Q: What does rev-vdW-DF2 give for ScGe$_2$SbTe$_5$ [P3m1, no. 156] ((0001)-plane biaxial strain: +1%)?
A: The volume is 29.5 Å³/atom.

Q: What does B3LYP give for ordered CdS$_{0.5}$Te$_{0.5}$ [P3m1, no. 156] (+3% equibiaxial strain in (0001), other strain components zero)?
A: The calculated band gap is 1.10 eV.

Task: estimate the PET-OMat-S (machine-learned potential) result for MgHgZn$_2$Te$_4$ [P-4m2, no. 115] (under uniaxial strain of -1.5% in the [100] direction).
Answer: energy relative to the unstrained cell 1.019 meV/atom and uniaxial stress, positive in tension -0.689 GPa

Q: What does optB86b-vdW give for a nanosheet of zirconium triselenide (biaxially strained in plane by +0.8%)?
A: The electron affinity is 5.03 eV.

Task: estimate the MACE-MPA-0 (machine-learned potential) result for Pt$_2$CuAl$_6$ [I4/mmm, no. 139] ((001)-plane biaxial strain: +1.5%).
Answer: energy relative to the unstrained cell 2.997 meV/atom and mean in-plane stress, positive in tension 1.906 GPa

Q: What does PBE+D3(BJ) give for PtSeTe [P3m1, no. 156] (external pressure of 1 GPa)?
A: The volume is 21.5 Å³/atom.

Task: estimate the HSE06 result for beta-mercury sulfide (keeping the CdS lattice).
Answer: calculated band gap 0.30 eV
In the lab, HgS (F-43m) shows an optical gap of 0.54 eV (film, absorption edge from transmission and reflection).

Q: What does PBEsol give for LuYNi4Si4 [C2/m] (-1.5% biaxial strain in the (001) plane)?
A: The lattice constant a is 10.03 Å, the lattice constant b is 3.847 Å, the lattice constant c is 7.870 Å, the density is 7.212 g/cm³, the mean distance to the nearest neighbour is 2.395 Å and the shortest distance from Si to its first shell of neighbours is 2.244 Å.

Task: estimate the PBEsol result for Na$_2$LiAlH$_6$ [Fm-3m, no. 225] (+2% [110] uniaxial strain, lateral dimensions fixed).
Answer: energy relative to the unstrained cell 0.747 meV/atom and uniaxial stress, positive in tension 1.471 GPa

Q: What does PBEsol+SOC give for MoAlN2 [P4/mmm]?
A: The calculated band gap is 0.00 eV.

Task: estimate the Stillinger-Weber (force field) result for ordered Cd$_{0.8}$Hg$_{0.2}$Se [Cm, no. 8] (remark: without LO-TO splitting).
Answer: top optical phonon 255 cm-1

Task: estimate the HSE06@PBE result for AgYO$_2$ [P6$_3$/mmc, no. 194] ((11-20)-plane biaxial strain: -0.5%).
Answer: calculated smallest direct gap 4.373 eV

Q: What does MACE-MPA-0 (machine-learned potential) give for Pt$_3$Ge [Fm-3m, no. 225] (external pressure of 15 GPa)?
A: The elastic constant C11 is 236.3 GPa, the elastic constant C12 is 332.7 GPa and the elastic constant C44 is -24.81 GPa.

Task: estimate the PBEsol result for Pd$_3$Cu [I4/mmm, no. 139].
Answer: density of states within about 0.2 eV of the Fermi level 1.283 states/eV per atom, mean Fermi velocity 2.407 10⁵ m/s, shear modulus (Hill average) 56.86 GPa, Young's modulus (Hill average) 155.4 GPa, elastic constant C11 232.2 GPa and elastic constant C12 184.2 GPa

Task: estimate the LDA result for ordered In$_{0.5}$Al$_{0.5}$Sb [P-4m2, no. 115].
Answer: volume 31.1 Å³/atom

Task: estimate the SevenNet-l3i5 (machine-learned potential) result for h-BN-type magnesium oxide.
Answer: volume 11.4 Å³/atom
In experiments on MgO (Fm-3m), the volume is 9.35 Å³/atom (300 K, diffraction).